MoPAs (Cm) was studied in GGA-PBEsol, where its calculated band gap equals 0.00 eV. Within GW (G₀W₀@PBE), PtZrGe (F4̄3m) (under 6 GPa) is found to have a calculated band gap of 1.74 eV. When unstrained LiNbO3 (R3c) is measured, the optical gap is 3.83 eV (optical absorption). ferroelectric LiNbO3 (R3c) (+0.75% biaxial strain in the (0001) plane) was studied in RPBE, where its calculated band gap equals 3.37 eV. AlGa₄ScN₆ (P3m1) was studied in r²SCAN+rVV10, where its calculated band gap equals 2.57 eV. ordered Sn₀.₅Ge₀.₅O₂ (Cmmm) (+0.75% axial strain in the [010] direction) was studied in r²SCAN, where its calculated band gap equals 1.69 eV. Within HSE06@PBE, In₆P₅As (P3m1) is found to have a calculated band gap of 1.01 eV. In the lab, unstrained ZnTe (cubic, F-43m) shows a band gap of 2.26 eV (300 K). Within GGA-PBEsol, ZnTe (F-43m) (+0.8% biaxial strain in the (001) plane) is found to have a calculated band gap of 1.16 eV. Within HSE06@PBE, KHF2 (I4/mcm) is found to have a calculated band gap of 9.82 eV. Within GGA-PBE, BiAu₅ (R32) (+0.8% axial strain in the [11̄00] direction) is found to have a calculated band gap of 0.00 eV. Measurements on unstrained InYBa2Se5 (Cmc21) find a band gap of 2.31 eV (powder, diffuse reflectance). InYBa₂Se₅ (Cmc2₁) (biaxially strained by -1% in the (001) plane) was studied in HSE06@PBE, where its calculated band gap equals 2.05 eV. Within GGA-PBE, Au₅Rb (P6/mmm) (constrained to the BaAu₅ lattice) is found to have a calculated band gap of 0.00 eV. Within GGA-PBE, BiAgPI (Pm) (under 1.5 GPa) is found to have a calculated band gap of 0.00 eV. Ni₃PtTi₄Si₄ (Pm) (+2.4% equibiaxial strain in (001), other strain components zero) was studied in r²SCAN+rVV10, where its calculated band gap equals 0.00 eV. Measurements on unstrained CdTe (F-43m) find a band gap of 1.44 eV (298 K). zinc blende cadmium telluride (F4̄3m) (biaxially strained by +1.5% in the (001) plane) was studied in GW (G₀W₀@PBE), where its calculated band gap equals 1.20 eV. Zr₂BiKO₆ (Pmm2) was studied in SCAN, where its calculated band gap equals 3.58 eV. Measurements on HfSe2 (P-3m1) find a band gap of 1.13 eV (CdI2 type, indirect, optical absorption). 1T-hafnium diselenide (P3̄m1) was studied in DFT-LDA (remark: doubtful: the gap is so narrow that the bands may be crossed or inverted), where its calculated band gap equals 0.03 eV. MgPbSe₂ (P3m1) was studied in HSE06@PBE, where its calculated band gap equals 1.57 eV. Ga₂S₂Te (I4₁md) was studied in r²SCAN, where its calculated band gap equals 2.47 eV. Hf₂MoTi (Fm3̄m) was studied in GGA-PBE, where its calculated band gap equals 0.00 eV. A freestanding sheet of SnS (tin monosulfide) (uniaxial ε = +1.6% along the shortest lattice translation) was studied in GGA-PBEsol (remark: doubtful: the k-points may have missed a band edge, or a crossing of bands), where its calculated band gap equals 1.24 eV. Within PW91, Sn₂TaSc (Pmn2₁) is found to have a calculated band gap of 0.00 eV. Within DFT-LDA, YZrS2 (R-3m) (at 3 GPa) is found to have a calculated band gap of 0.00 eV. KMnF₃ (potassium manganese fluoride) (P4/mmm) (constrained to the KFeF₃ lattice) was studied in rSCAN, where its calculated band gap equals 2.02 eV. Ga2Al2N2AsP (P2) (+1% biaxial strain in the (001) plane) was studied in r²SCAN, where its calculated band gap equals 0.00 eV.